Computed values

Task: estimate the r2SCAN+rVV10 result for D022 VAl3 [I4/mmm, No. 139] (+4.5% [100]/[001] shear strain).
Answer: DOS near EF (about ±0.2 eV) 0.216 states/eV per atom and mean magnitude of the group velocity on the Fermi surface 2.028 10⁵ m/s

Q: What does LDA give for CTiV [P-3m1, No. 164] (superlattice, 4/4 stacking) (remark: doubtful: it includes the strain energy of another functional's geometry)?
A: The formation energy is -0.6 eV atom⁻¹.

Task: estimate the PET-OMAD-S (machine-learned potential) result for SOD-MgO.
Answer: cell volume per atom 15 Å³ per atom
Measurements on MgO (Fm-3m) find a volume of 9.35 Å³/atom (300 K, diffraction).

Task: estimate the r2SCAN+D3(BJ) result for SrCaS2 [P4/mmm, No. 123] (+3% equibiaxial strain in (001)).
Answer: calculated lowest direct bandgap 2.864 eV

Task: estimate the PBEsol result for Ag2ZnBr4 [I-4, No. 82] (remark: without LO-TO splitting).
Answer: ω_max(Γ) 212 cm^-1

Q: What does HSE06 give for Re3Ga [Fm-3m, No. 225]?
A: The cell volume per atom is 14 Å³ per atom.

Q: What does PBEsol+SOC give for VTiRh6 [P4/mmm, No. 123]?
A: The DOS near EF (about ±0.2 eV) is 0.689 states/eV per atom.

Q: What does SevenNet-l3i5 (machine-learned potential) give for Cd3Zn2S4Te [Imm2, No. 44]?
A: The bulk modulus is 53 GPa.

Task: estimate the LDA result for HfFe5 [F-43m, No. 216].
Answer: cell volume per atom 12 Å³ per atom

Task: estimate the PBEsol result for RbGe2N2I3 [Pmmn, No. 59].
Answer: calculated energy band gap 0.0 eV

Task: estimate the MACE-MPA-0 (machine-learned potential) result for Ru3Co2Al5 [P4/mmm].
Answer: formation energy -0.6 eV atom⁻¹

Task: estimate the r2SCAN result for Hf2S [P6_3/mmc, No. 194] (remark: without LO-TO splitting).
Answer: ω_max(Γ) 317 cm^-1

Task: estimate the PBEsol result for half-Heusler VCoGe (remark: doubtful).
Answer: total (electronic + ionic) dielectric constant 44

Task: estimate the rev-vdW-DF2 result for Mg2Cu6C [Fm-3m, No. 225] (remark: doubtful).
Answer: DOS near EF (about ±0.2 eV) 0.345 states/eV per atom

Q: What does PBEsol give for Nb3Mo3SnGe [R3, No. 146]?
A: The ab-plane electron-phonon resistivity at 300 K is 52.45 μΩ·cm, the phonon resistivity ρph parallel to c at T = 300 K is 50.03 μΩ·cm, the electron-phonon coupling strength λ is 0.412 and the electron mean free path λ (300 K) is 4.186 nm.

Task: estimate the HSE06 result for wurtzite MgTe [P6_3mc, No. 186] (+3% [11-20]/[0001] shear strain).
Answer: calculated energy band gap 3.2 eV
Experiment gives unstrained MgTe (β, wurtzite, P63mc) a band gap of 3.49 eV (direct).